compound & space group & case & functional & result & expt. \\
\hline
Li$_{2}$GeVO$_{5}$ & P4/nmm & - & r²SCAN+U & cell volume per atom 11 Å^3/atom & - \\
Mg$_{2}$As$_{2}$O$_{5}$ & C2/c & - & PBE & cell volume per atom 18 Å^3/atom & - \\
Y$_{2}$BiO$_{2}$ & I4/mmm & - & PBE & cell volume per atom 21 Å^3/atom & - \\
Fe$_{2}$SeI$_{4}$ & C2 & - & r2SCAN & net spin moment 0.0 μB/atom & - \\
IrTe2Cl & P21/c & - & r²SCAN+rVV10 & heat of formation -0.5 eV/atom & - \\
Rb$_{2}$NiP$_{2}$ & Cmcm & share: 13 & HSE06 with 13% exact exchange & band gap calculated using HSE06 with 13% Hartree–Fock exchange 1.23 eV & - \\
Cr$_{2}$H$_{5}$ & C2/c & - & r2SCAN & cell volume per atom 8 Å^3/atom & - \\
NaAuSb & P6$_{3}$/mmc & - & r2SCAN & crystal density 7.66 g/cc; energy above the lowest-energy combination of other phases 89 meV atom⁻¹; E$_{coh}$ 2.68 eV/atom; N(E$_{F}$) 0.56 per eV per atom & - \\
CsSH & I4/m & - & r2SCAN & cell volume per atom 26 Å^3/atom & - \\
Fe$_{2}$NiPd$_{2}$Pt$_{3}$ & Pmm2 & - & r2SCAN & heat of formation -0.3 eV/atom & - \\
CuMn$_{2}$Cl$_{6}$ & C2/m & - & PBE & largest atomic magnetic moment 4.15 μ_B; μ_0M_s 0.00 T; absolute spin polarisation at the Fermi level 0.0 %; min(E$_{non}$-FM) − E$_{FM}$ -45 meV per magnetic atom & - \\
NbSe$_{2}$Br$_{2}$ & C2/m & - & r2SCAN & electronic part of the relative permittivity at the r²SCAN level 6.27 & - \\
Rb$_{4}$Ru$_{3}$Cl$_{12}$ & R$\bar{3}$m & - & r²SCAN+rVV10 & heat of formation -1.5 eV/atom & - \\
CsYFe$_{2}$O$_{8}$ & P$\bar{3}$m1 & - & r²SCAN+U & heat of formation -1.5 eV/atom & - \\
RhBeB & F$\bar{4}$3m & - & r2SCAN & crystal density 6.26 g/cc; E$_{coh}$ 4.98 eV/atom; N(E$_{F}$) 0.31 per eV per atom & - \\
spinel ZnFe2O4 & Fd-3m & - & PBEsol+DMFT at 600 K & magnetic-ion contribution to the states at the poorer edge of that gap 43 % & - \\
ThFeNi2Pt2 & Cm & - & r2SCAN & heat of formation -0.5 eV/atom & - \\
Lu$_{2}$MnSe$_{4}$ spinel & - & - & r²SCAN+rVV10 & crystal density 6.55 g/cc; energy above the lowest-energy combination of other phases 9 meV atom⁻¹; E$_{coh}$ 5.10 eV/atom & - \\
ZnHfN2 & P2/m & - & r2SCAN & cell volume per atom 12 Å^3/atom & - \\
RbGeCl$_{3}$ & P2$_{1}$/m & - & HSEsol & cell volume per atom 30 Å^3/atom & volume = 30.86 Å³/atom (diffraction) \\
BaCu$_{2}$TiSe$_{4}$ & P2/c & - & HSEsol & net spin moment 0.0 μB/atom & - \\
FeSe$_{2}$ & Cmce & - & r2SCAN & cell volume per atom 29 Å^3/atom & FeSe2 (Pnnm): volume = 16.51 Å³/atom (148 K, diffraction) \\
Mn2FeIr4Ga & I4/mmm & - & r2SCAN & heat of formation -0.4 eV/atom & - \\
CsTlHfO3 & Cmcm & gap: HSE06, wavelength: 589, thickness: 500 & r2SCAN & calculated Kane energy E$_{P}$ of the lowest direct interband transition 0.03 eV & - \\